- tetragonal TaPb$_2$ScO$_6$ [P4/mmm]: GGA-PBE (remark: without LO-TO splitting) highest Γ-point phonon frequency 732 cm⁻¹ [lab value: TaPb2ScO6 (Fm-3m): highest zone-centre phonon 823 cm⁻¹ (single crystal, Raman scattering)]